Computed values

Within DFT-PBEsol, W3Mo5 (space group P-4m2) is found to have a Hill shear modulus of 141.7 GPa, a Hill-averaged Young's modulus of 367.1 GPa, a C11 of 480.8 GPa, a C12 of 227.0 GPa, a C13 of 185.1 GPa and a C33 of 529.1 GPa.

ScInCaSe3 (space group Cmcm) was studied in DFT-PBEsol, where its CBM effective mass equals 0.58 m_e.

Within DFT-r2SCAN, Hf5Cr (space group Cmmm, #65) (using the Ti5Cr cell parameters) (remark: without LO-TO splitting) is found to have a top zone-centre optical mode of 275 1/cm.

Within DFT-PBEsol, ordered Hf2In0.5Ga0.5 (space group C2/m, #12) is found to have an atomic volume of 20.1 Å^3/atom.

Sr2TiO3F2 (space group P4/nmm, #129) was studied in DFT-HSE06, where its theoretical band gap E_g equals 3.95 eV. Experiment gives Sr2TiO3F2 (P4/nmm) a band gap of 3.36 eV (powder, 295 K, diffuse reflectance).

Ag3Tl2BiO6 (space group C2/m, #12) (+1.6% biaxial strain parallel to (100)) was studied in DFT-PBEsol, where its total energy per atom referenced to zero strain equals 2.717 meV per atom and its average in-plane stress (tensile positive) equals 1.647 GPa.

Sc4InGeC2 (space group P-6m2) was studied in SevenNet-l3i5 (machine-learned potential), where its Hill shear modulus equals 51.78 GPa, its Hill-averaged Young's modulus equals 130.8 GPa, its C11 equals 170.3 GPa, its C12 equals 63.40 GPa, its C13 equals 56.46 GPa and its C33 equals 141.0 GPa.

LuNi (space group Pm-3m) was studied in DFT-r2SCAN, where its theoretical band gap E_g equals 0.00 eV.

BaTaNO2 (space group P4mm, #99) was studied in DFT-HSE06, where its unit-cell parameter a equals 4.046 Å, its c-axis length equals 4.328 Å, its ρ_calc equals 8.535 g/cm^3 and its ⟨d_NN⟩ equals 2.118 Å.

Within DFT-PBEsol, Cu2AuAsSe4 (space group I-42m) is found to have a Debye temperature (elastic) of 205.2 K.

Within r²SCAN+D3(BJ), La2YCuO6 (space group P2/m) (remark: doubtful: it includes the strain energy of another functional's geometry) is found to have an energy of mixing ΔE_mix (reference states: La3CuO6 and Y3CuO6, both in space group P2/m) of 37.83 meV per atom.

double perovskite strontium aluminum tantalate (space group Fm-3m, #225) (-1.2% axial strain in the [001] direction) was studied in DFT-HSE06, where its lowest ω_opt(Γ) (< 0 if imaginary) equals 22.66 1/cm.

Within DFT (LDA), ScNaS2 (space group R-3m, #166) (using the ScCuS2 cell parameters) is found to have a theoretical smallest valence-to-conduction band gap at the same k-point of 2.217 eV.

Within HISS, PtRh (space group Pmmn, #59) is found to have an atomic volume of 14.2 Å^3/atom.

InAlPSb (space group P2221) was studied in HSEsol, where its theoretical smallest valence-to-conduction band gap at the same k-point equals 0.844 eV.

ilmenite-type zinc metatitanate (space group R-3, #148) was studied in DFT-r2SCAN, where its static k value equals 24.4. In the lab, ZnTiO3 (R-3) shows a static permittivity of 19 (ceramic, at 10 GHz).

Within DFT-PBEsol, MgPbAsP (space group I2_12_12_1, #24) is found to have a bulk elastic modulus of 49 GPa.

Within vdW-DF, Ti5Ru4Al (space group P4/mmm, #123) is found to have a density of states within about 0.2 eV of the Fermi energy of 0.513 states/eV per atom.

Within DFT-r2SCAN, Ag2CdPbTe4 (space group I-42m, #121) is found to have a lowest ω_opt(Γ) (< 0 if imaginary) of 27.56 1/cm.

Within GFN1-xTB (tight binding), β-elemental tin (+1% [001] uniaxial strain, lateral dimensions fixed) (remark: without LO-TO splitting) is found to have a top zone-centre optical mode of 206 1/cm. Experimentally, unstrained Sn (β-Sn, I41/amd) has a highest zone-centre phonon of 132.5 cm⁻¹ (Γ5 mode, neutron scattering).

Al5C3N (space group P6_3mc, #186) (+2% biaxial strain parallel to (0001)) was studied in DFT (LDA), where its total energy per atom referenced to zero strain equals 11.56 meV per atom and its average in-plane stress (tensile positive) equals 8.299 GPa.

In5Al2P7 (space group R3m, #160) was studied in DFT-PBEsol, where its CBM effective mass equals 0.09 m_e.

TaIrNiZn (space group I-4m2, #119) was studied in DFT-PBEsol, where its atomic volume equals 13.7 Å^3/atom.

Within DFT-PBEsol, TaPd (space group P4/nmm) is found to have an intrinsic resistivity at 300 K of 15.5 μΩ·cm.

ordered SrSe0.8Te0.2 (space group Immm, #71) was studied in DFT-PBEsol (remark: without LO-TO splitting), where its top zone-centre optical mode equals 174 1/cm.

CaBiBO4 (space group C2/m, #12) was studied in M05-2X, where its theoretical band gap E_g equals 8.04 eV.

Sr2K2AsPO8 (space group Amm2, #38) was studied in DD-RSH-CAM+SOC, where its theoretical smallest valence-to-conduction band gap at the same k-point equals 8.503 eV.

Mo3GeSi2 (space group P4/mmm, #123) was studied in TM (remark: doubtful: it includes the strain energy of another functional's geometry), where its heat of formation equals -0.17 eV/atom.

V3Mn6ZnCd2 (space group Cmmm) was studied in DFT-PBEsol (remark: doubtful), where its density of states within about 0.4 eV of the Fermi energy equals 0.669 states/eV per atom, its spin polarization P close to the Fermi level equals -32.87 %, its Hill shear modulus equals 76.60 GPa, its Hill-averaged Young's modulus equals 196.1 GPa, its Γ-point frequency of the computational cell's topmost phonon branch equals 297.5 1/cm and its max. atomic spin moment m_s equals 2.044 μ_B.

orthorhombic ruthenium diboride (+0.5% biaxial strain parallel to (100)) was studied in DFT-PBEsol, where its atomic volume equals 8.9 Å^3/atom. When unstrained RuB2 (Pmmn) is measured, the volume is 8.97 Å³/atom (diffraction).

Within HISS, Cu3RhAl4 (space group Im-3m, #229) is found to have a bulk elastic modulus of 151 GPa.

ordered CdS0.75Se0.25 (space group I4/mmm, #139) (-1% axial strain in the [100] direction) was studied in MACE-MPA-0 (machine-learned potential) (remark: without LO-TO splitting), where its top zone-centre optical mode equals 231 1/cm.